Simulation summary

We ran HSE on hexagonal Co$_{3}$N (-1.6% (10-10) biaxial strain) and found that its theoretical band gap is 0.0 eV.

We ran GW (G0W0@PBE) on hieratite (K$_{2}$SiF$_{6}$) and found that its theoretical band gap is 11.9 eV. Experiment gives it an optical gap of 9.6 eV (powder, 7.3 K, exciton peak in synchrotron VUV luminescence excitation spectrum).

When Hf$_{3}$B$_{2}$ (P4/mbm) is calculated with HSE, the theoretical band gap is 0.0 eV.

We ran rSCAN on rhombohedral BaBiO$_{3}$ and found that its theoretical band gap is 0.3 eV.